Simulation summary

r2SCAN+D3(BJ)-ATM predicts that MgO in P42/mnm has an average volume per atom of 12.2 Å³/atom. As measured, MgO (Fm-3m) has a volume of 9.35 Å³/atom (300 K, diffraction).

MACE-MPA-0 (machine-learned potential) gives TiPdNiGa in F-43m an average volume per atom of 14.1 Å³/atom.

DFT (r2SCAN) predicts that Ca3CdO4 in Pmmm ((001) plane strained biaxially by -1%) has an average volume per atom of 13.4 Å³/atom.

DFT (r2SCAN) predicts that GaPO4 in I-4 (+1.5% strain applied along the [110] axis) has an average volume per atom of 15.1 Å³/atom. In the lab, unstrained GaPO4 (P3121) shows a volume of 12.74 Å³/atom (293 K, diffraction).

BLYP predicts that NaAgCdSnS4 in I-4 has an average volume per atom of 28.3 Å³/atom.

PET-OMAD-S (machine-learned potential) gives Ba2CN2I2 in C2/m an average volume per atom of 28.9 Å³/atom.

DFT-PBEsol gives Sr2MnO4 in I4/mmm ((100) plane strained biaxially by +2.4%) (remark: not the ground state) an average volume per atom of 13.0 Å³/atom. In the lab, unstrained Sr2MnO4 (I4/mmm) shows a volume of 12.80 Å³/atom (diffraction).

HISS gives ScIrCo4 in F-43m an average volume per atom of 13.6 Å³/atom.

PET-OMat-S (machine-learned potential) gives In4AlP3Sb2 in Imm2 an average volume per atom of 28.9 Å³/atom.

rVV10 predicts that AlBN2 in Pm (+2% strain applied along the [100] axis) has an average volume per atom of 10.0 Å³/atom.

optPBE-vdW predicts that Ta2O5 in Cmmm (under 6 GPa pressure) has an average volume per atom of 13.8 Å³/atom. When Ta2O5 (Pmmm) at ambient pressure is measured, the volume is 12.73 Å³/atom (diffraction).

optB88-vdW gives ZnPbO3 in R-3 an average volume per atom of 12.9 Å³/atom.

HISS gives Pt2AgZn in P4/mmm (under 6 GPa pressure) an average volume per atom of 14.7 Å³/atom.

DFT (r2SCAN) gives Nb in Fddd an average volume per atom of 18.4 Å³/atom. Experiment gives Nb (Im-3m) a volume of 18.56 Å³/atom (diffraction).

r2SCAN+D3(BJ) predicts that Ag4CaSb2 in R-3m has an average volume per atom of 21.7 Å³/atom.

PET-MAD-S 1.6 (machine-learned potential) gives CsKNa3H5 in Cm an average volume per atom of 19.9 Å³/atom.